Crystal, Space group, Case, Theory, Remark, Result, experimental value
BaPt₂S₃, "P4₁2₁2, No. 92", (001)-plane biaxial strain: -1.6%, PET-OMAD-S (machine-learned potential), -, E(ε) − E(0) 3.271 meV per atom; average in-plane stress (tensile positive) -1.399 GPa, -
CaMg₄Y, "P-6m2, No. 187", (0001)-plane biaxial strain: -0.8%, WC, -, calculated E_gap 0.00 eV, -
cubic perovskite CsCdF₃, "Pm-3m, No. 221", -, PBE, doubtful, hole effective mass m_h* harmonically averaged over directions 1.031 m₀, -
ZrTa7C8, I4/mmm, +1.2% biaxial strain in the (001) plane, PBEsol, -, average volume per atom 11.4 Å^3/atom, -
LaInO₃, "R-3c, No. 167", "uniaxial strain ∥ [0001]: +2%, transverse dimensions constant", PBE, -, E(ε) − E(0) 3.148 meV per atom; uniaxial stress (tension positive) 3.316 GPa, -
CdSnO₃, "R32, No. 155", (11-20)-plane biaxial strain: +1.6%, PBE0@PBE, -, calculated minimum direct energy gap 2.670 eV, unstrained CdSnO3 (Pnma): optical gap 3.0 eV (at an unstated temperature)
LiAsF₆, "R-3, No. 148", -, PBE, -, lowest zone-center optical phonon frequency (negative if imaginary) 71.16 cm^-1; average electronic part of the relative permittivity 2.001; static refractive index n(0) averaged over directions 1.415; Δn (n_e − n_o) 0.000, -
La₃Ta₂N₃O₄, "I-4m2, No. 119", "uniaxial strain ∥ [110]: -2.25%, transverse dimensions constant", PBEsol, -, D(E) averaged from about 0.4 eV below to about 0.4 eV above E_F 0.251 states/eV per atom; E(ε) − E(0) 7.007 meV per atom; uniaxial stress (tension positive) -7.285 GPa, -
GeSc2S4, I-4m2, -, PBE, -, density ρ 3.316 g/cm3; average nearest-neighbour interatomic distance 2.560 Å; unit-cell parameter a 5.263 Å; unit-cell edge length c 10.52 Å; d_avg (S site to first-shell neighbours) 2.623 Å, -
Ba₂ZrTiO₆, "Fm-3m, No. 225", initial space group R3m, SevenNet-0 (machine-learned potential), -, formation energy -3.20 eV/atom, -
NbWIr₆, "P-6m2, No. 187", [0001] axis strained uniaxially by +1%, CHGNet 0.3.0 (machine-learned potential), -, E(ε) − E(0) 0.682 meV per atom; uniaxial stress (tension positive) 1.497 GPa, -
Cu₂CdSnO₄, "C2/m, No. 12", (001)-plane biaxial strain: +2%, PET-MAD-S 1.6 (machine-learned potential), -, E(ε) − E(0) 8.077 meV per atom; average in-plane stress (tensile positive) 4.575 GPa, -
SnSi₇C₈, "P3m1, No. 156", "[11-20], [0001] shear strain component = +4.5%", LDA, -, average electron effective mass 0.42 m₀, -
ScInN₂, "R-3m, No. 166", (0001)-plane biaxial strain: -1.2%, PBE, -, average volume per atom 12.0 Å^3/atom, -
Ga₂AlPAs₂, "P3m1, No. 156", -, PBEsol, without LO-TO splitting, ω_max(Γ) 412 cm^-1, -
GeSi₄C₅, "R3m, No. 160", under 5 GPa, SevenNet-l3i5 (machine-learned potential), -, average volume per atom 11.1 Å^3/atom, -